vdW-DF3-opt2 run on monoclinic nickel diphosphide finished: lattice constant a = 6.404 Å, lattice constant b = 5.606 Å, lattice constant c = 5.617 Å, cell angle β = 119.59 degrees [observed: a = 6.374, b = 5.616, c = 5.629 Å (single crystal, 100 K, single-crystal X-ray diffraction, on the paper's own axes)]
rev-vdW-DF2 run on antimony selenoiodide (space group #62) finished: volume = 31.8 Å³ per atom [observed: volume 31.15 Å³/atom (diffraction)]
r²SCAN run on cubic Laves phase LuFe2 finished: lattice constant a = 7.223 Å [observed: a = 7.222 Å (C15 Cu2Mg type)]
SCAN run on BST50 (space group #225) finished: calculated least direct gap = 2.21 eV [observed: BaSrTi2O6 (alloy, Pm-3m): smallest direct gap 3.96 eV (film, optical transmittance)]
GGA-PBE run on Y-124 (space group #65) finished: energy of formation = -1.67 eV per atom
LAK run on tephroite (manganese orthosilicate) finished: lattice constant a = 10.637 Å, lattice constant b = 6.286 Å, lattice constant c = 4.916 Å [observed: a = 10.596, b = 6.257, c = 4.902 Å (diffraction, on the paper's own axes)]
GGA-PBEsol run on rhodochrosite (manganese carbonate) (space group #167) finished: spin moment of Mn = 4.12 μB [observed: ordered moment 5 μB (calcite, for Mn)]
r²SCAN run on dimolybdenum carbide (space group #60) finished: energy of formation = -0.13 eV per atom [observed: formation enthalpy -52.3 kJ/mol (orthorhombic, 298 K)]
r²SCAN run on tetragonal scheelite bismuth vanadate finished: volume = 12.7 Å³ per atom [observed: BiVO4 (Pbcn): volume 13.51 Å³/atom (diffraction)]
vdW-DF2 run on rutile-type iridium oxide finished: energy of formation = -1.10 eV per atom [observed: formation enthalpy -57.4 kcal/mol (298 K)]
PBE0 run on B1 rubidium chloride finished: electronic permittivity = 2.19 [observed: electronic permittivity 2.2 (low temperature)]
rVV10 run on Zn4Si2O7(OH)2·H2O (space group #44) finished: lattice constant a = 8.489 Å, lattice constant b = 10.868 Å, lattice constant c = 5.146 Å [observed: a = 8.366, b = 10.714, c = 5.113 Å (70 K, diffraction, on the paper's own axes)]
GGA-PBE run on potassium tantalate (space group #221) (remark: of the electrons alone, at long wavelengths) finished: refractive index = 2.33, birefringence = 0.000 [observed: refractive index 2.24 (cubic, single crystal, at 623 nm)]
GGA-PBE run on K (space group Im-3m) finished: bulk modulus = 4 GPa [observed: bulk modulus 3.2 GPa (experimental value quoted from Kittel's table)]
r²SCAN+rVV10 run on Hg3Se2Br2 (space group C2/m) finished: lattice constant a = 17.515 Å, lattice constant b = 9.339 Å, lattice constant c = 9.889 Å, cell angle β = 90.53 degrees [observed: a = 17.529, b = 9.408, c = 9.775 Å (on the paper's own axes)]
GGA-PBEsol run on half-Heusler GdPdBi finished: calculated band gap = 0.10 eV [observed: band gap 0.07 eV (polycrystal, thermal activation of resistivity above room temperature)]